In experiments on unstrained CaMg2Bi2 (P-3m1), the volume is 29.76 Å³/atom (diffraction). Calculations on CaMg2Bi2 (P-3m1) (-1% uniaxial strain along [1-100]) with r²SCAN yield an average volume per atom of 29.9 Å³/atom. With PET-OMat-S (machine-learned potential), we obtain for GaInAsP (P1, #1) an average volume per atom of 25.0 Å³/atom. With MACE-MPA-0 (machine-learned potential), we obtain for NbBiLi2O6 (P4/m, #83) an average volume per atom of 12.6 Å³/atom. Experiment gives CO2 (Pa-3) a volume of 14.82 Å³/atom (150 K, diffraction). Calculations on CO2 (C2/c) with PET-OMAD-S (machine-learned potential) yield an average volume per atom of 7.7 Å³/atom. With SevenNet-l3i5 (machine-learned potential), we obtain for Ru2CoSn (P4/mmm) an average volume per atom of 14.8 Å³/atom. With GGA-PBEsol, we obtain for VTiO4 (P21/m, #11) (uniaxial [010] strain of -2%) an average volume per atom of 15.7 Å³/atom. Experiment gives VC (Fm-3m) at ambient pressure a volume of 9.14 Å³/atom (diffraction). With GGA-PBEsol, we obtain for rock salt VC (Fm-3m, #225) (pressurized to 5 GPa) an average volume per atom of 8.6 Å³/atom. With MACE-MPA-0 (machine-learned potential), we obtain for Ti3HfO8 (P-4m2, #115) an average volume per atom of 10.6 Å³/atom. Experimentally, unstrained BiI (C2/m) has a volume of 39.78 Å³/atom (diffraction). With revPBE+D3, we obtain for β-BiI (under biaxial strain of +4.5% in the (001) plane) an average volume per atom of 43.8 Å³/atom. Calculations on Ni3CoFe3 (Imm2, #44) with EAM (force field) yield an average volume per atom of 11.2 Å³/atom. Calculations on PbSi2C3 (P63mc, #186) (under biaxial strain of +1.5% in the (11-20) plane) with GGA-PBEsol yield an average volume per atom of 13.0 Å³/atom. Calculations on Si4C (Cm, #8) with GGA-PBEsol (remark: doubtful: it relaxed to a cell whose proportions differ from the given one's by over 8%) yield an average volume per atom of 15.7 Å³/atom. With PET-OMat-S (machine-learned potential), we obtain for Fe3RuSi4 (R3, #146) (under biaxial strain of -0.5% in the (0001) plane) an average volume per atom of 11.5 Å³/atom. In the lab, HfSi (Pnma) shows a volume of 16.97 Å³/atom (diffraction). With GGA-PBEsol, we obtain for HfSi (Fm-3m, #225) an average volume per atom of 18.6 Å³/atom. With r²SCAN, we obtain for TiGeSiO6 (P2, #3) an average volume per atom of 16.6 Å³/atom. Calculations on NiFe3Si (P213, #198) with GGA-PBEsol yield an average volume per atom of 10.9 Å³/atom. Experiment gives SnCa3O (Pm-3m) a volume of 22.59 Å³/atom (diffraction). Calculations on antiperovskite SnCa3O with r²SCAN yield an average volume per atom of 22.5 Å³/atom. With SevenNet-0+D3(BJ) (machine-learned potential), we obtain for Mo4Se7Te (Pm, #6) (under biaxial strain of +3% in the (001) plane) an average volume per atom of 21.5 Å³/atom. Calculations on NiCoIrSi6 (I4mm, #107) (pressurized to 6 GPa) with MACE-MPA-0 (machine-learned potential) yield an average volume per atom of 13.5 Å³/atom. With MACE-MPA-0+D3(BJ) (machine-learned potential), we obtain for Zr3HfSe8 (P-3m1, #164) (under biaxial strain of +1% in the (0001) plane) an average volume per atom of 24.8 Å³/atom. Experimentally, CdMg (Pmma) has a volume of 21.31 Å³/atom (diffraction). With CHGNet 0.3.0 (machine-learned potential), we obtain for CdMg (P3m1, #156) an average volume per atom of 22.4 Å³/atom. With SevenNet-0 (machine-learned potential), we obtain for SnHfO4 (Pnc2) an average volume per atom of 12.4 Å³/atom. Calculations on HfTiCN (P4/mmm, #123) (uniaxial [001] strain of -1.6%) with PET-OMAD-S (machine-learned potential) yield an average volume per atom of 10.7 Å³/atom. With GGA-PBE, we obtain for GaCo4Tb (P6/mmm, #191) an average volume per atom of 14.2 Å³/atom.